Calculated properties

Within vdW-DF, ZrZnAg (P4/nmm) is found to have a density of states within about 0.2 eV of the Fermi level of 0.626 states/eV per atom. Y3GeS2 (P-3m1) was studied in GGA-PBEsol, where its density of states within about 0.2 eV of the Fermi level equals 0.362 states/eV per atom, its Drude plasma energy (mean over directions) equals 3.741 eV, its Drude plasma energy (in the basal plane) equals 3.826 eV, its Drude plasma energy (along c) equals 3.566 eV, its resistivity times mean free path, ρλ (mean over directions) equals 20.84 10⁻¹⁶ Ω m² and its resistivity times mean free path, ρλ (in the basal plane) equals 20.00 10⁻¹⁶ Ω m². Sc3CoIn2 (P4/mmm) (under biaxial strain of -1.2% in the (110) plane) was studied in PBEsol+SOC (remark: doubtful), where its density of states within about 0.2 eV of the Fermi level equals 0.513 states/eV per atom. Within r2SCAN+D3(BJ), Hf2ZrS4Te2 (P3m1) is found to have a density of states within about 0.2 eV of the Fermi level of 0.195 states/eV per atom. Pt3Si2 (P-3m1) (on the lattice of Ir3Si2) was studied in WC, where its density of states within about 0.2 eV of the Fermi level equals 0.595 states/eV per atom. Within GGA-PBEsol, Ag2ZnPbSe4 (I-42m) (P = 3 GPa) is found to have a density of states within about 0.2 eV of the Fermi level of 0.288 states/eV per atom. Within GGA-PBEsol, Pd2Fe7 (P-31m) is found to have a density of states within about 0.2 eV of the Fermi level of 0.986 states/eV per atom, a spin polarisation near the Fermi level of -66.23 % and a largest spin moment on one atom of 2.706 μB. Within GGA-PBEsol, TiAl2 (P6/mmm) is found to have a density of states within about 0.2 eV of the Fermi level of 1.029 states/eV per atom and a mean Fermi velocity of 2.488 10⁵ m/s. MnNi2Ga (P4/mmm) (in the MnIr2Ga lattice) was studied in r²SCAN, where its density of states within about 0.2 eV of the Fermi level equals 0.647 states/eV per atom, its mean Fermi velocity equals 3.462 10⁵ m/s, its spin polarisation near the Fermi level equals -48.10 % and its largest spin moment on one atom equals 4.034 μB. In the lab, unstrained MnNi2Ga (tetragonal martensite) shows an ordered moment of 2.83 μB (for Mn, extrapolated to 0 K by fit, polarised neutron scattering). Within OFR2, Ti3RePd2 (P4/mmm) is found to have a density of states within about 0.2 eV of the Fermi level of 0.947 states/eV per atom. In (I4/mmm) (+2% uniaxial strain along [001], other dimensions held) was studied in BLYP, where its density of states within about 0.2 eV of the Fermi level equals 0.576 states/eV per atom, its mean Fermi velocity equals 11.41 10⁵ m/s, its Drude plasma energy (mean over directions) equals 8.382 eV, its Drude plasma energy (in the basal plane) equals 8.462 eV, its Drude plasma energy (along c) equals 8.220 eV and its resistivity times mean free path, ρλ (mean over directions) equals 9.092 10⁻¹⁶ Ω m². Experimentally, unstrained In (I4/mmm) has a plasma energy of 10.9 eV (unrestricted Drude plus two-Lorentz fit). Within r²SCAN, Ta5Mo3 (Cmmm) is found to have a density of states within about 0.2 eV of the Fermi level of 0.826 states/eV per atom. PdNi2AgCu2 (Cmmm) was studied in GGA-PBEsol, where its density of states within about 0.2 eV of the Fermi level equals 1.059 states/eV per atom, its spin polarisation near the Fermi level equals -37.92 %, its shear modulus (Hill average) equals 54.30 GPa, its Young's modulus (Hill average) equals 143.7 GPa, its largest spin moment on one atom equals 0.346 μB and its Poisson's ratio (Hill average) equals 0.323. Within rVV10, Co4N (Pm-3m) (+2.4% biaxial strain in the (001) plane, other dimensions held) is found to have a density of states within about 0.2 eV of the Fermi level of 1.413 states/eV per atom, a spin polarisation near the Fermi level of -81.64 %, a largest spin moment on one atom of 1.951 μB, an energy relative to the unstrained cell of 17.10 meV/atom and a mean in-plane stress, positive in tension of 10.39 GPa. As measured, Co4N (Pm-3m) has an ordered moment of 1.75 μB (film, for Co, 17 K, polarised neutron reflectivity at 0.5 T). Within rMS-RPBEl, YCuNiP2 (I-4m2) is found to have a density of states within about 0.2 eV of the Fermi level of 0.477 states/eV per atom. Within DFT-LDA, Au4Al3 (I4/mmm) (+5.4% shear deformation between [110] and [001]) is found to have a density of states within about 0.2 eV of the Fermi level of 0.167 states/eV per atom.